Computed values

compound; space group; case; theory; remark; volume [Å³ per atom]; experiment
Cu5RhPt2; P3m1; -; DFT-PBEsol; -; 13; -
Co2Al3; I4/mmm; at 4.5 GPa; TM; -; 12; -
carbon disulfide; P42/mnm; -; DFT (LDA); -; 22; -
SrPb4Se4S; Immm; (100) biaxial strain, ε = -3%; DFT-PBEsol; -; 27; -
barium copper oxide Ba2CuO3; Immm; (001) biaxial strain, ε = +1.2%; DFT-PBEsol; -; 17; -
intermetallic CoAu2AgIn2; R3m; -; DFT-PBEsol; doubtful: it relaxed to a cell whose proportions differ from the given one's by over 8%; 20; -
TaCuAl; Imma; -; DFT-r2SCAN; -; 14; -
lead tin telluride PbSnTe2; P4/mmm; -; GAM; -; 38; -
Cd3Se2Te; P31m; -; PET-OMAD-S (machine-learned potential); -; 30; -
Mg7Zn; P-6m2; -1% uniaxial strain along [1-100]; DFT-PBEsol; -; 21; -
dicobalt boride; Fddd; -; DFT-PBEsol; -; 8; Co2B (I4/mcm): volume 8.85 Å³/atom (diffraction)
titanium aluminum carbide Ti5Al2C3; R-3m; uniaxial strain ∥ [11-20]: +1%; DFT-r2SCAN; -; 13; -
intermetallic Mg2ScIn3; Cmmm; -; DFT-PBEsol; -; 22; -
V2Co3Pd; C2; -; PET-OMat-S (machine-learned potential); -; 12; -
Ag2GeO3; Cc; -; DFT-PBEsol; -; 15; -
In5BAs6; Pm; -1% biaxial strain in the (001) plane; PET-OMAD-S (machine-learned potential); -; 25; -
molybdenum palladium silicide MoPd5Si4; P4/mmm; -; DFT-r2SCAN; -; 14; -
sodium lithium uranium oxide Na2Li4UO6; P-3m1; -; r2SCAN+D3(BJ)-ATM; -; 13; -
ordered Mg0.8Zn0.2S; R3m; -; PET-OMAD-S (machine-learned potential); -; 22; -
IrCo2RuSi4; Pmmm; at 5 GPa; DFT-PBEsol; -; 12; -
Nb5WC3N3; P3m1; -; DFT-PBEsol; -; 11; -
Mn2V3Pt2Ni3; P4/mmm; -; DFT-r2SCAN; doubtful; 13; -
AlAsO4; C2; -; DFT-PBEsol; -; 15; AlAsO4 (P3121): volume 13.68 Å³/atom (diffraction)
lanthanum nickel arsenide LaNiAs2; P4/nmm; (001) biaxial strain, ε = -1%; DFT-PBEsol; -; 20; -